Computed values

Compound & Space group & Case & Functional & Remark & Result & measured \\
\hline
triclinic hafnium tetraiodide & P$\bar{1}$, No. 2 & neutral $\mathrm{H_{i}}$ center, calculated in a cell of 30 atoms & HSE06+D3(BJ) & - & calculated width of the largest electronic gap close to E$_F$ 2.259 eV; calculated HOMO-LUMO gap 0.176 eV; total spin moment per cell 1 μ_B; highest spin moment of any atom 0.269 μ_B & - \\
trigonal TiSn$_4$S$_{10}$ & P$\bar{3}$m1, No. 164 & neutral $\mathrm{Ti_{i}}$ center, calculated in a cell of 45 atoms & DFT (LDA) & - & calculated width of the largest electronic gap close to E$_F$ 0.276 eV; calculated HOMO-LUMO gap 0.000 eV & - \\
In2Al3PAs4 & P1 & Si substituting for P, 1 in 4 & hybrid DFT (HSE06) & - & calculated width of the largest electronic gap close to E$_F$ 1.777 eV; calculated HOMO-LUMO gap 0.000 eV & - \\
M-yttrium tantalate & C2/c, No. 15 & $\mathrm{Bi_{Y}}$ center, 1/8 substitution & r2SCANh & - & calculated width of the largest electronic gap close to E$_F$ 4.969 eV; calculated HOMO-LUMO gap 4.969 eV & undoped YTaO4 (C2/c): optical gap = 5.0 eV (single crystal, absorption edge from Tauc plots of polarized transmittance) \\
Ga6AlP6As & R3m & - & r2SCAN+D4+SOC & - & calculated width of the largest electronic gap close to E$_F$ 1.484 eV; calculated HOMO-LUMO gap 1.484 eV & - \\
monoclinic Pb$_6$SnSe$_4$Te$_3$ & Cm, No. 8 & - & DFT-PBEsol & - & calculated width of the largest electronic gap close to E$_F$ 0.205 eV; calculated HOMO-LUMO gap 0.205 eV & - \\
tetragonal Sr$_5$Bi$_2$O$_2$ & P4/mmm, No. 123 & $\mathrm{Na_{Sr}}$ center (14-fold site), 1/20 substitution & DFT (r2SCAN) & - & calculated width of the largest electronic gap close to E$_F$ 1.042 eV; calculated HOMO-LUMO gap 0.000 eV & - \\
wurtzite-stannite Cu$_2$HgSiS$_4$ & - & $\mathrm{Sn_{S}}$ center (site 1 of 3), 1/16 substitution & hybrid DFT (HSE06) & - & calculated width of the largest electronic gap close to E$_F$ 1.148 eV; calculated HOMO-LUMO gap 1.148 eV & - \\
Cd2SeTe & Pm & - & hybrid DFT (HSE06) & - & calculated width of the largest electronic gap close to E$_F$ 1.095 eV; calculated HOMO-LUMO gap 1.095 eV & - \\
monoclinic In$_2$Ga$_3$Al$_3$P$_8$ & Pm, No. 6 & $\mathrm{Pb_{Al}}$ center (site 2 of 3), 1/6 substitution & DFT (r2SCAN) & - & calculated width of the largest electronic gap close to E$_F$ 0.450 eV; calculated HOMO-LUMO gap 0.000 eV & - \\
tetragonal strontium orthostannate & P4$_2$/ncm, No. 138 & $\mathrm{C_{O}}$ center (site 1 of 3), 1/16 substitution & hybrid DFT (HSE06) & - & calculated width of the largest electronic gap close to E$_F$ 1.790 eV; calculated HOMO-LUMO gap 1.790 eV; total spin moment per cell 2 μ_B; highest spin moment of any atom 1.224 μ_B & undoped Sr2SnO4 (Cmce): optical gap = 4.6 eV (roughly, at an unstated temperature, by optical absorption) \\
triclinic Cu$_4$Zn$_2$Sn$_2$TeS$_5$Se$_2$ & P1, No. 1 & two dopants in close proximity & hybrid DFT (HSE06) & - & calculated width of the largest electronic gap close to E$_F$ 1.032 eV; calculated HOMO-LUMO gap 1.032 eV; energy of the pair relative to the two isolated defects 0.056 eV & - \\
monoclinic K$_3$TaNb$_2$O$_9$ & Pm, No. 6 & $\mathrm{Na_{K}}$ center (site 3 of 3), 1/6 substitution & hybrid DFT (HSE06) & - & calculated width of the largest electronic gap close to E$_F$ 3.485 eV; calculated HOMO-LUMO gap 3.485 eV & - \\
wolframite-type indium tantalate & - & $\mathrm{Si_{O}}$ center (next to 1 In and 2 Ta), 1/16 substitution & DD-RSH-CAM & doubtful & calculated width of the largest electronic gap close to E$_F$ 2.829 eV & - \\
rutile-type silica & - & neutral $\mathrm{V_{O}}$ center, calculated in a cell of 24 atoms & DFT-PBEsol & - & calculated width of the largest electronic gap close to E$_F$ 3.593 eV; calculated HOMO-LUMO gap 3.593 eV & undoped SiO2 (P42/mnm): optical gap = 8.75 eV (single crystal, 290 K, optical absorption threshold) \\
monoclinic Rb$_2$Ag$_4$S$_3$ & C2/m, No. 12 & - & DFT (r2SCAN) & - & calculated width of the largest electronic gap close to E$_F$ 0.438 eV; calculated HOMO-LUMO gap 0.438 eV & - \\
orthorhombic Sr$_3$SSe$_2$ & Immm, No. 71 & - & DFT (r2SCAN) & - & calculated width of the largest electronic gap close to E$_F$ 2.686 eV; calculated HOMO-LUMO gap 2.686 eV & - \\
tetragonal zirconium silicate & I4$_1$/amd, No. 141 & $\mathrm{Ag_{Zr}}$ center, 1/6 substitution & DFT (r2SCAN) & doubtful: the moment doesn't fit the electron count, so bands are partly filled on this k-mesh & calculated width of the largest electronic gap close to E$_F$ 4.069 eV; calculated HOMO-LUMO gap 0.000 eV & undoped ZrSiO4 (I41/amd): band gap = 7.1 eV (estimate from synchrotron-excited luminescence spectra) \\
Ga6AlN7 & I-4m2 & - & DFT-PBEsol & - & calculated width of the largest electronic gap close to E$_F$ 1.952 eV; calculated HOMO-LUMO gap 1.952 eV & - \\
pyrochlore-type indium disilicate & - & $\mathrm{Pd_{Si}}$ center, 1/8 substitution & DFT-PBEsol & - & calculated width of the largest electronic gap close to E$_F$ 1.950 eV; calculated HOMO-LUMO gap 1.950 eV & - \\
monoclinic SnSi$_2$ & P2/m, No. 10 & neutral $\mathrm{Si_{Sn}}$ center (next to 2 Si and 2 Sn), calculated in a cell of 24 atoms & HISS & - & calculated width of the largest electronic gap close to E$_F$ 0.902 eV; calculated HOMO-LUMO gap 0.902 eV & - \\
trigonal silicon phosphide & P$\bar{3}$m1, No. 164 & neutral $\mathrm{V_{Si}}$ center, calculated in a cell of 36 atoms & HSE06+D3(BJ) & - & calculated width of the largest electronic gap close to E$_F$ 0.825 eV; calculated HOMO-LUMO gap 0.000 eV & undoped SiP (Cmc21): band gap = 1.71 eV \\
orthorhombic copper zinc silicon sulfide & Pmn2$_1$, No. 31 & - & GLLB-SC & - & calculated width of the largest electronic gap close to E$_F$ 2.976 eV; calculated HOMO-LUMO gap 2.976 eV & band gap = 3.25 eV (orthorhombic, wurtzite-derived) \\
beta-K2SO4-type barium orthosilicate & - & $\mathrm{In_{Si}}$ center, 1/4 substitution & DD-RSH-CAM & doubtful: a hybrid seldom loses a moment, so this one has probably kept a false state from its start & calculated width of the largest electronic gap close to E$_F$ 4.201 eV; calculated HOMO-LUMO gap 0.000 eV; total spin moment per cell 0.000 μ_B; highest spin moment of any atom 0.000 μ_B & - \\